Simulation summary

SbFeO<sub>3</sub> (space group R3m, #160), neutral Sb vacancy defect, supercell size: 30 atoms; PBEsol; mean outward relaxation of the nearest neighbours around the defect 0.138 Å; maximum host-atom displacement 0.254 Å
MoSeTe (space group P3m1, #156); HSE06@PBE; calculated band gap 0.63 eV
CsCNS (space group Pnma, #62), B substitutional on C, x_B = 25%; HSE03; calculated largest gap near E<sub>F</sub> 3.586 eV; calculated E<sub>gap</sub> (HOMO-LUMO) 1.111 eV; net spin magnetic moment per cell 1 Bohr magnetons; largest local spin magnetic moment μ<sub>spin</sub> 0.449 Bohr magnetons
LiBO2 (space group I-42d); HSE06@PBE; calculated band gap 9.15 eV; vs experimental value: LiBO2 (P21/c): optical gap 7.56 eV (vacuum-UV transmission cutoff)
tantalum niobium carbide TaNb<sub>2</sub>C<sub>3</sub> (space group Immm, #71), Pb substitutional on Ta, +2% (001) biaxial strain ({110} of the parent cubic lattice), 1 out of 5 replaced; r2SCAN; DOS near E<sub>F</sub> (about ±0.4 eV) 0.298 states/eV per atom
SnSeS (110) (space group Imma, #74), 10.6-Å-thick slab; r2SCAN; mean nearest-neighbour distance 2.571 Å; film thickness (nucleus to nucleus) 8.794 Å; minimum interatomic distance 2.479 Å
WTaS<sub>3</sub>Se (space group C2/m, #12), two-dimensional crystal, number of layers: 2; rev-vdW-DF2; DOS near E<sub>F</sub> (about ±0.2 eV) 0.479 states/eV per atom
LaYO3 (space group P3m1), (11-20) surface, 7.6 Å film; PBE; calculated lowest direct bandgap 3.161 eV
YN (space group P63/mmc), C substituting for N, 1 in 24; r2SCAN (remark: doubtful); largest local spin magnetic moment μ<sub>spin</sub> 0.542 Bohr magnetons
InPS4 (space group I-4); PBE; lattice parameter a 5.849 Å; lattice parameter c 9.144 Å; vs experimental value: a = 5.6 Å (tetragonal)
cubic BSb (110), 7.4-Å-thick slab; r2SCAN; mean nearest-neighbour distance 2.235 Å; film thickness (nucleus to nucleus) 5.999 Å; minimum interatomic distance 2.211 Å
LiMn2Se4 (space group I41/amd), neutral Li vacancy, 28-atom cell; PBE; net spin magnetic moment per cell 26.5 Bohr magnetons; largest local spin magnetic moment μ<sub>spin</sub> 3.406 Bohr magnetons